Computed values

## Ga$_2$InN$_3$ (space group P6$_3$mc, no. 186), neutral point defect V$_{\mathrm{Ga}}$ (site 1 of 2), 36-atom supercell, referenced to the pure elements
SevenNet-0 (machine-learned potential) results
formation energy: 6.56 eV

## δ-TiH$_2$ (space group Fm$\bar{3}$m, no. 225), (1 1 0) surface plane, 13.9 Å thick film
r²SCAN+rVV10 results
computed band gap: 0.00 eV
lab value: bulk TiH2 (Fm-3m): band gap 0 eV (metallic, no gap)

## 2H-InCuO$_2$, (11$\bar{2}$0) surface plane, 6.6 Å thick film
DFT (LDA) results
ionization energy: 5.01 eV

## Hg$_2$SSe (space group P3m1, no. 156), (11$\bar{2}$0) surface plane, 6.4 Å thick film
PET-OMAD-S (machine-learned potential) results
surface energy: 0.18 J/m2